Calculated properties

Calculations on VMg4O5 in R-3m, no. 166 with r²SCAN yield a density of 4.04 g cm⁻³, a decomposition energy (negative if stable) of 7 meV per atom and a cohesive energy of 5.40 eV atom⁻¹.
With r²SCAN+U, we obtain for Mo11CoSr12O48 in C2, no. 5 a formation enthalpy of -2.56 eV atom⁻¹.
Calculations on FeSn2C6N6 in P-3, no. 147 with HSE yield a calculated energy band gap of 4.75 eV.
With r²SCAN, we obtain for B14O in R3m, no. 160 a magnetic moment per atom of 0.00 μB/atom.
With r²SCAN, we obtain for the (111) BiLu3O6 surface in Ia-3, no. 206 a valence band maximum below the vacuum level of 4.89 eV.
With r²SCAN, we obtain for H_i in ReMo2GeSi5 in I4mm, no. 107 a Δμ_tot of the cell upon incorporation of a single H atom of 0.00 μ_B.
Calculations on H_i in BeZn2Se3 in Cc, no. 9 with r²SCAN, against HSE06's band edges yield a donor ionization energy of 1.61 eV, an acceptor ionisation energy (EA − EV) of 1.57 eV, an ionization energy of the deepest defect level, measured from the nearer band edge of 1.57 eV and a formation energy of interstitial H⁺ with the Fermi level at the valence band maximum of 0.87 eV.
With GGA-PBEsol, we obtain for BaLaY4O8 in Pmn21 a formation enthalpy of -3.38 eV atom⁻¹.
With r²SCAN+rVV10, we obtain for CsTa3Te3 in P63/m a magnetic moment per atom of 0.00 μB/atom.
With r²SCAN, we obtain for Na2Si6O13 in C2/c, no. 15 a density of 2.34 g cm⁻³, a decomposition energy (negative if stable) of 8 meV per atom and a cohesive energy of 6.08 eV atom⁻¹.
With r²SCAN, we obtain for Al6AgLi in Fm-3m, no. 225 a density of 3.54 g cm⁻³, a decomposition energy (negative if stable) of 78 meV per atom, a cohesive energy of 3.26 eV atom⁻¹ and a DOS(EF) of 0.28 per eV per atom.
With r²SCAN+rVV10, we obtain for BiMgCs in P4/nmm, no. 129 a modulus of elasticity in shear of 11 GPa and an E-modulus of 28 GPa.
With r²SCAN, we obtain for the (10-12) Zr3Sc8Na3S16 surface in P63/mmc, no. 194 (remark: perhaps lowered by a distortion) a specific surface energy of 0.74 J m⁻².
Calculations on the (101) chalcopyrite SnBeP2 surface with r²SCAN yield a specific surface energy of 0.97 J m⁻².
Calculations on Cu3BiSe4 in I-42m, no. 121 with r²SCAN yield a formation enthalpy of -0.23 eV atom⁻¹.
Calculations on Ti23Ca8Sr16TeO72 in P1, no. 1 with HSE yield a calculated energy band gap of 2.00 eV.
Calculations on the (001) Ir4CsGe3 surface in P4/mmm, no. 123 with r²SCAN+rVV10 yield a specific surface energy of 0.51 J m⁻².
With the study of a defect (r²SCAN, against HSE06's band edges, with one trapped carrier's self-interaction removed), we obtain for N_O in TaAlPbCaO6 in R3, no. 146 a defect formation energy at mid-gap under the most favorable growth conditions of 2.50 eV.
Calculations on TaZrN3 in P63cm, no. 185 with r²SCAN yield a magnetic moment per atom of 0.00 μB/atom.
With r²SCAN, we obtain for the (21-34) Al3Ga5GeO14 surface in R3, no. 146 a specific surface energy of 1.30 J m⁻².
With RPBE, we obtain for the (001) Zn22Ni35CaGe6 surface in Cmmm, no. 65 an adsorption energy of intact CO2 (RPBE) of -0.38 eV.
Calculations on ZnCa3O4 in P63mc, no. 186 with r²SCAN (on a learned potential's structures, which DFT didn't relax again where its forces were small, with any size correction from that potential's own relaxations) yield a migration energy Em of Cu_i along the easiest route of 0.61 eV.
Calculations on TeO3 in R-3c, no. 167 with r²SCAN yield an electronic contribution to the dielectric constant from r2SCAN of 4.40.
With a learned potential (on structures that it relaxed and DFT didn't), we obtain for TiAlLaBaO6 in P4bm, no. 100 (ion: H, by: interstitial, directions: 1) a MLIP migration barrier of interstitial H along the lowest-energy path of 0.32 eV.
Calculations on the (120) Zr5Te4 surface in I4/m, no. 87 with r²SCAN yield a specific surface energy of 0.63 J m⁻².
With r²SCAN, we obtain for TiHf11Mg11NaB48 in P6/mmm, no. 191 an atomic volume of 9.8 Å³/atom.
With r²SCAN, we obtain for Zn3Au3Pt10 in P4/mmm, no. 123 a magnetic moment per atom of 0.00 μB/atom.
Calculations on TaSbO4 in P21/c, no. 14 with HSE yield an atomic volume of 14.5 Å³/atom. Experiment gives TaSbO4 (Pnna) a volume of 13.37 Å³/atom (diffraction).
With r²SCAN, we obtain for Fe3Ta in P63/mmc, no. 194 a magnetic moment per atom of 1.42 μB/atom.
Calculations on ZnLa4O4TeSe2 in I-4m2, no. 119 with r²SCAN yield a modulus of elasticity in shear of 39 GPa and an E-modulus of 98 GPa.
With r²SCAN+rVV10, we obtain for AlPdTe4 in P2/m, no. 10 an atomic volume of 25.7 Å³/atom.
Calculations on Bi4Sr9Ba3I6Br6 in P4/mmm, no. 123 with HSE yield a calculated minimum direct band gap of 1.60 eV, a calculated band gap including spin-orbit coupling of 1.23 eV, a density of 4.52 g cm⁻³ and a decomposition energy (negative if stable) of 37 meV per atom.